DFT results

LaAu2Al2 (space group I4/mmm) | r²SCAN | ρ_calc 9.27 g/cm^3 | cohesive energy 4.42 eV/atom | total DOS at the Fermi energy 0.465 per eV per atom
CrTiSiO5 (space group C2/c) | r2SCAN+U | V/N 11.2 Å^3/atom
F13K3Sc2V2 (space group I4/mmm) | r2SCAN+U | computed Eg 1.71 eV
Au2Er7 (space group C2/c) | r²SCAN (remark: 4f moments left out; the magnetic order is undecided) | magnetization M 0.12 μB per atom
AlCeCo2Ni2 (space group Cmmm) | r²SCAN | computed Eg 0.00 eV
Cu5LuS4 (space group R3m) | HSE06 | computed Eg 1.32 eV
Cr3Cu2SbSe8 (space group R-3m) | r²SCAN | ρ_calc 5.83 g/cm^3 | decomposition energy ΔEd (compound minus competing phases) -4 meV atom⁻¹ | cohesive energy 3.53 eV/atom | total DOS at the Fermi energy 0.27 per eV per atom
CdHgTe2 (space group P-4m2) | HSE06 | computed minimum direct band gap 0.72 eV
F3Fe (space group Pnma), transition: Néel | r2SCAN linear response, Monte Carlo | Néel temperature from linear-response theory 496 K; vs experiment: F3Fe (rhombohedral α, R-3c): Néel temperature = 363.12 K (canted antiferromagnet, critical-exponent fit of hyperfine field, Mössbauer spectroscopy)
MgNa3SbTe (space group R3m) | r2SCAN+rVV10 | ρ_calc 3.22 g/cm^3 | decomposition energy ΔEd (compound minus competing phases) 56 meV atom⁻¹ | cohesive energy 2.57 eV/atom
Ga2H7Na (space group P2_1) | r²SCAN | ΔHf -0.05 eV/atom
Ca3Cr2La3N7 (space group R3) | the learned potential PET-OMATPES, at its own relaxed structure and not DFT's | equilibrium volume predicted by a machine-learned interatomic potential 15.35 Å^3/atom | formation energy from a machine learning potential at its own optimized geometries -1.245 eV/atom | ML-potential decomposition energy (negative if stable, all structures relaxed with the same potential) 10 meV atom⁻¹
BaAg2SnSe4 (space group I222) | r2SCAN+rVV10 | bulk modulus B 37 GPa
CrVBO7 (space group P21) | PBE | ΔHf -2.07 eV/atom
CoGeHO4 (space group Pm), non-spin-polarized | r²SCAN | ρ_calc 5.82 g/cm^3 | cohesive energy 4.62 eV/atom
SrFe2Ge2 (space group Pmmn) | r²SCAN | V/N 18.7 Å^3/atom
PbS13Sn2 (space group Cm) | r2SCAN+rVV10 | ΔHf -0.18 eV/atom
AsFePb (space group P4/nmm) | r2SCAN+rVV10 | magnetization M 0.99 μB per atom
Al2F9Tl3 (space group P-3m1) | r²SCAN | magnetization M 0.00 μB per atom
WC (space group Fm-3m) | PBE | ρ_calc 15.48 g/cm^3 | cohesive energy 7.83 eV/atom | total DOS at the Fermi energy 0.53 per eV per atom; vs experiment: WC (P-6m2): density = 15.7 g/cm³ (pore-free); WC (hexagonal, P-6m2): cohesive energy = 8.31 eV per atom (atomization energy from thermochemical data at 298 K)
AlMnPt2 (space group P4/mmm) | r²SCAN | ΔHf -0.93 eV/atom
monoclinic O3Y2 | HSE06 | computed Eg 5.62 eV; vs experiment: O3Y2 (cubic, Ia-3): band gap = 5.6 eV
KMn4AsSe3 (space group Pmc21) | r²SCAN | ΔHf -0.83 eV/atom
NiSbZn (space group P4/nmm), non-spin-polarized | r²SCAN | G 49 GPa | Young's modulus 128 GPa
antiperovskite Mg3AsN (space group Pm-3m) | r²SCAN | magnetization M 0.00 μB per atom
AuCaSi (space group I-4m2) | the learned potential PET-MAD, at its own relaxed structure and not DFT's | atomic volume predicted by a machine-learning interatomic potential 22.41 Å^3/atom | E_f (MLIP) -0.664 eV/atom | energy above competing phases from a machine-learned potential 48 meV atom⁻¹
Cr3H2O6 (space group C2/m) | r²SCAN | ρ_calc 4.53 g/cm^3 | decomposition energy ΔEd (compound minus competing phases) 0 meV atom⁻¹ | cohesive energy 4.93 eV/atom | total DOS at the Fermi energy 0.15 per eV per atom
CO3Sr (space group R32) | HSE06 | V/N 14.6 Å^3/atom; vs experiment: CO3Sr (Pnma): volume = 12.95 Å³/atom (diffraction)
Ba3InN (space group C2/m) | r2SCAN+rVV10 | magnetization M 0.00 μB per atom
half-Heusler PdSbSc (space group F-43m) | r²SCAN | ρ_calc 7.11 g/cm^3 | cohesive energy 4.70 eV/atom
Na3Pd6Tl2 (space group Pmm2) | r²SCAN | V/N 23.4 Å^3/atom
Mg4NiO5 (space group R-3m) | PET-OMat, Reuss's bound at 300 K (on a structure that the potential relaxed and DFT didn't) | Reuss-averaged bulk modulus BR at 300 K (ML potential) 151 GPa